DFT results

## VB2O4 in P21, double counting: following, bands: r2scan, kelvin: 600
r²SCAN+DMFT at 600 K, paramagnetic results
paramagnetic DFT+DMFT gap: 4.2 eV
largest dynamically screened local magnetic moment along a single axis in the paramagnetic phase (DMFT): 2.96 μB
maximum root-mean-square z component of the instantaneous local moment in DMFT: 3.01 μB

## V3(BO3)2 in Pnnm, double counting: following, bands: pbesol, kelvin: 600
PBEsol+DMFT at 600 K, paramagnetic results
paramagnetic DFT+DMFT gap: 3.2 eV
largest dynamically screened local magnetic moment along a single axis in the paramagnetic phase (DMFT): 2.95 μB
maximum root-mean-square z component of the instantaneous local moment in DMFT: 3.02 μB

## VSe2 in Pa-3, double counting: following, bands: r2scan, kelvin: 600
r²SCAN+DMFT at 600 K, paramagnetic results
paramagnetic DFT+DMFT gap: 1.4 eV

## HoCrO4 in I41/a, double counting: following, kelvin: 600
PBEsol+DMFT at 600 K, paramagnetic results
remark: 4f levels left out; 4f moments left out
paramagnetic DFT+DMFT gap: 0.0 eV
m*/m_band (DMFT): 2.50
Sommerfeld coefficient γ per formula unit from DMFT: 30.4 mJ/(mol K²)
largest dynamically screened local magnetic moment along a single axis in the paramagnetic phase (DMFT): 1.00 μB
maximum root-mean-square z component of the instantaneous local moment in DMFT: 1.80 μB

## Co2GeS4 in I-42m, double counting: following, bands: pbesol, kelvin: 600
PBEsol+DMFT at 600 K, paramagnetic results
paramagnetic DFT+DMFT gap: 1.9 eV
largest dynamically screened local magnetic moment along a single axis in the paramagnetic phase (DMFT): 2.73 μB
maximum root-mean-square z component of the instantaneous local moment in DMFT: 2.79 μB

## RbNiO2 in I-42d, double counting: following, bands: pbesol, kelvin: 600
PBEsol+DMFT at 600 K, paramagnetic results
paramagnetic DFT+DMFT gap: 2.4 eV
largest dynamically screened local magnetic moment along a single axis in the paramagnetic phase (DMFT): 2.61 μB
maximum root-mean-square z component of the instantaneous local moment in DMFT: 2.67 μB

## CuAl2O4 in I-4, double counting: following, bands: r2scan, kelvin: 600
r²SCAN+DMFT at 600 K, paramagnetic results
paramagnetic DFT+DMFT gap: 4.6 eV
largest dynamically screened local magnetic moment along a single axis in the paramagnetic phase (DMFT): 1.00 μB
maximum root-mean-square z component of the instantaneous local moment in DMFT: 0.98 μB

## LiMn2O3 in P-1, double counting: following, bands: pbesol, kelvin: 600
PBEsol+DMFT at 600 K, paramagnetic results
paramagnetic DFT+DMFT gap: 2.1 eV
largest dynamically screened local magnetic moment along a single axis in the paramagnetic phase (DMFT): 4.79 μB
maximum root-mean-square z component of the instantaneous local moment in DMFT: 4.81 μB

## Fe5O8 in P21/c, double counting: following, bands: pbesol, kelvin: 600
PBEsol+DMFT at 600 K, paramagnetic results
paramagnetic DFT+DMFT gap: 0.6 eV
largest dynamically screened local magnetic moment along a single axis in the paramagnetic phase (DMFT): 4.69 μB
maximum root-mean-square z component of the instantaneous local moment in DMFT: 4.72 μB

## LiMn2O4 in Imma, double counting: following, bands: pbesol, kelvin: 600
PBEsol+DMFT at 600 K, paramagnetic results
paramagnetic DFT+DMFT gap: 1.3 eV
largest dynamically screened local magnetic moment along a single axis in the paramagnetic phase (DMFT): 3.89 μB
maximum root-mean-square z component of the instantaneous local moment in DMFT: 3.98 μB
experiment: LiMn2O4 (Fd-3m): band gap = 1.2 eV

## MnZrO3 in R3c, double counting: following, bands: pbesol, kelvin: 600
PBEsol+DMFT at 600 K, paramagnetic results
paramagnetic DFT+DMFT gap: 4.2 eV
largest dynamically screened local magnetic moment along a single axis in the paramagnetic phase (DMFT): 4.83 μB
maximum root-mean-square z component of the instantaneous local moment in DMFT: 4.85 μB

## BaCrS3 in P212121, double counting: following, bands: pbesol, kelvin: 600
PBEsol+DMFT at 600 K, paramagnetic results
paramagnetic DFT+DMFT gap: 0.3 eV
largest dynamically screened local magnetic moment along a single axis in the paramagnetic phase (DMFT): 2.06 μB
maximum root-mean-square z component of the instantaneous local moment in DMFT: 2.55 μB

## Fe4O7 in C2/c, double counting: following, bands: pbesol, kelvin: 600
PBEsol+DMFT at 600 K, paramagnetic results
paramagnetic DFT+DMFT gap: 1.0 eV
largest dynamically screened local magnetic moment along a single axis in the paramagnetic phase (DMFT): 4.65 μB
maximum root-mean-square z component of the instantaneous local moment in DMFT: 4.68 μB

## NiBO2 in I-42d, double counting: following, bands: r2scan, kelvin: 600
r²SCAN+DMFT at 600 K, paramagnetic results
paramagnetic DFT+DMFT gap: 4.0 eV
largest dynamically screened local magnetic moment along a single axis in the paramagnetic phase (DMFT): 0.96 μB
maximum root-mean-square z component of the instantaneous local moment in DMFT: 1.02 μB

## NiRuCl6 in R-3, double counting: following, kelvin: 600
PBEsol+DMFT at 600 K, paramagnetic results
paramagnetic DFT+DMFT gap: 0.0 eV
largest dynamically screened local magnetic moment along a single axis in the paramagnetic phase (DMFT): 1.80 μB
maximum root-mean-square z component of the instantaneous local moment in DMFT: 2.08 μB

## monoclinic NaMnO2, double counting: following, bands: pbesol, kelvin: 600
PBEsol+DMFT at 600 K, paramagnetic results
paramagnetic DFT+DMFT gap: 2.5 eV
largest dynamically screened local magnetic moment along a single axis in the paramagnetic phase (DMFT): 3.90 μB
maximum root-mean-square z component of the instantaneous local moment in DMFT: 3.98 μB

## MgVO3 in Imma, double counting: following, bands: r2scan, kelvin: 600
r²SCAN+DMFT at 600 K, paramagnetic results
paramagnetic DFT+DMFT gap: 1.5 eV
largest dynamically screened local magnetic moment along a single axis in the paramagnetic phase (DMFT): 1.01 μB
maximum root-mean-square z component of the instantaneous local moment in DMFT: 1.57 μB

## Fe3O5 in P21/c, double counting: following, bands: pbesol, kelvin: 600
PBEsol+DMFT at 600 K, paramagnetic results
paramagnetic DFT+DMFT gap: 0.4 eV
largest dynamically screened local magnetic moment along a single axis in the paramagnetic phase (DMFT): 4.65 μB
maximum root-mean-square z component of the instantaneous local moment in DMFT: 4.69 μB

## Cr3O4 in I41/amd, double counting: following, kelvin: 600
PBEsol+DMFT at 600 K, paramagnetic results
paramagnetic DFT+DMFT gap: 2.0 eV
largest dynamically screened local magnetic moment along a single axis in the paramagnetic phase (DMFT): 3.90 μB
maximum root-mean-square z component of the instantaneous local moment in DMFT: 3.93 μB

## ZnNiRuO4 in Imma, double counting: following, bands: pbesol, kelvin: 600
PBEsol+DMFT at 600 K, paramagnetic results
paramagnetic DFT+DMFT gap: 0.5 eV
largest dynamically screened local magnetic moment along a single axis in the paramagnetic phase (DMFT): 1.85 μB
maximum root-mean-square z component of the instantaneous local moment in DMFT: 2.07 μB

## MoOCl3 in P-421m, double counting: following, bands: pbesol, kelvin: 600
PBEsol+DMFT at 600 K, paramagnetic results
paramagnetic DFT+DMFT gap: 0.4 eV
largest dynamically screened local magnetic moment along a single axis in the paramagnetic phase (DMFT): 0.88 μB
maximum root-mean-square z component of the instantaneous local moment in DMFT: 1.72 μB

## Sr3Co2O6 in Cmce, double counting: following, kelvin: 600
PBEsol+DMFT at 600 K, paramagnetic results
paramagnetic DFT+DMFT gap: 1.7 eV
largest dynamically screened local magnetic moment along a single axis in the paramagnetic phase (DMFT): 3.60 μB
maximum root-mean-square z component of the instantaneous local moment in DMFT: 3.67 μB

## CaTi2O4 in Pmmn, double counting: following, bands: r2scan, kelvin: 600
r²SCAN+DMFT at 600 K, paramagnetic results
paramagnetic DFT+DMFT gap: 0.0 eV
largest dynamically screened local magnetic moment along a single axis in the paramagnetic phase (DMFT): 0.62 μB
maximum root-mean-square z component of the instantaneous local moment in DMFT: 1.33 μB

## Ti2O3 in Pbcn, double counting: following, bands: r2scan, kelvin: 600
r²SCAN+DMFT at 600 K, paramagnetic results
paramagnetic DFT+DMFT gap: 0.0 eV
largest dynamically screened local magnetic moment along a single axis in the paramagnetic phase (DMFT): 0.64 μB
maximum root-mean-square z component of the instantaneous local moment in DMFT: 1.32 μB
experiment: Ti2O3 (corundum, R-3c): band gap = 0.2 eV (298 K)